Simulation summary

W$_3$MoS$_8$ (space group Pmm2, orthorhombic), ε$_{biax}$ = -2.4% in the (010) plane; LDA; volume: 16.3 Å³ per atom
BiNbO4 (space group P-4m2); PBEsol; volume: 12.2 Å³ per atom; vs experiment: BiNbO4 (P-1): volume 13.55 Å³/atom (diffraction)
GeSiO$_4$ (space group Cmmm, orthorhombic), -2% axial strain in the [001] direction; PET-OMat-S (machine-learned potential); volume: 8.8 Å³ per atom
titanium orthosilicate (space group C2/m, monoclinic), +1.5% axial strain in the [010] direction; PET-MAD-S 1.6+D3(BJ) (machine-learned potential); volume: 9.9 Å³ per atom
Y$_3$In$_4$AlN$_8$ (space group C222, orthorhombic), +1.5% axial strain in the [100] direction; PBEsol; volume: 12.9 Å³ per atom
Pb$_4$SSe$_3$ (space group I4/mmm, tetragonal); GFN1-xTB (tight binding); volume: 25.1 Å³ per atom
silicon carbide (space group P-6m2, hexagonal); MACE-MPA-0 (machine-learned potential); volume: 10.9 Å³ per atom; vs experiment: SiC (27-layer polytype, R3m): volume 10.34 Å³/atom (diffraction)
GaAlO3 (space group R3c); LAK; volume: 9.2 Å³ per atom
TaVS$_5$ (space group C2/m, monoclinic); PBE; volume: 29.2 Å³ per atom
YFe$_4$Ge$_2$ (space group Pnnm, orthorhombic); PBE; volume: 14.8 Å³ per atom
AlB5P6 (space group Amm2), at 6 GPa; rev-vdW-DF2; volume: 14.8 Å³ per atom
body-centered cubic niobium; GFN1-xTB (tight binding); volume: 19.1 Å³ per atom; vs experiment: volume 18.07 Å³/atom (diffraction)
InCu$_7$O$_4$ (space group C2/m, monoclinic), ε$_{biax}$ = -3% in the (001) plane; MACE-MPA-0 (machine-learned potential); volume: 14.2 Å³ per atom
In2GeHfO7 (space group Cm); PBEsol; volume: 14.0 Å³ per atom
Hf4ZrN5 (space group I4/m), -0.8% biaxial strain in the (001) plane; PET-OMAD-S (machine-learned potential); volume: 11.3 Å³ per atom
Ga4In3Sb7 (space group R3m); r2SCAN; volume: 31.6 Å³ per atom